Computed values

According to derived from the RPA on the spins' coupling (on r2SCAN+U's orbitals), KCuNiF6 (F-43m) has a lead of the best antiparallel order over parallel spins by the RPA of 254 meV per magnetic atom. According to r2SCAN, tetragonal CuIrMn2Sb2 (I-42d) has a volume of 18.9 Å³ per atom. According to r2SCAN, orthorhombic Ge3Si (Pmma) has a density of 4.62 g/cm³, an energy above competing phases of 6 meV/atom and a cohesive energy of 4.07 eV/atom. At the r2SCAN level, orthorhombic MgSrPF (Cmcm) shows a formation energy of -2.08 eV per atom. According to r2SCAN+rVV10, tetragonal Sn2ThO4 (I4/mmm) has a volume of 16.4 Å³ per atom. At the PBEsol level, hexagonal Fe4WNb (P6_3mc) shows a largest atomic moment of 0.98 μB, a magnetisation of 0.23 T and a size of the spin polarisation at Fermi level of 44 %. According to r2SCAN+rVV10, tetragonal AgRu2P3 (P4_2/mmc) has a net magnetic moment of 0.00 μB per atom. At the HSE06 level, monoclinic TaAg2SbO6 (C2/m) shows a calculated band gap of 2.96 eV. According to r2SCAN, CaPtGa2O5 (P21/m) has a volume of 11.3 Å³ per atom. At the r2SCAN level, TaMo2C2 (Pnma) shows a formation energy of -0.34 eV per atom. At the r2SCAN+U level, trigonal Ni3HgO4 (P-3m1) shows a largest atomic moment of 1.67 μB, a magnetisation of 0.00 T and a lead of parallel spins over the best other order of -69 meV per magnetic atom. According to r2SCAN, tetragonal Mo25Ge2Si8 (I4_1/amd) (no spin) has a calculated band gap of 0.00 eV. In the lab, LiMnO2 (Pmmn) shows a volume of 9.17 Å³/atom (diffraction). According to HSE06, LiMnO2 (I-42d) has a volume of 10.1 Å³ per atom. At the r2SCAN+U+rVV10 level, NiMo2O7 (P-1) (remark: the magnetic order is undecided) shows a largest atomic moment of 1.70 μB, a magnetisation of 0.00 T and a lead of parallel spins over the best other order of 0.0 meV per magnetic atom. At the r2SCAN+U+rVV10 level, monoclinic VSn2O5 (P2_1/c) shows a volume of 12.8 Å³ per atom. According to r2SCAN+U, MgFeHfVO6 (R3) has a formation energy of -2.79 eV per atom.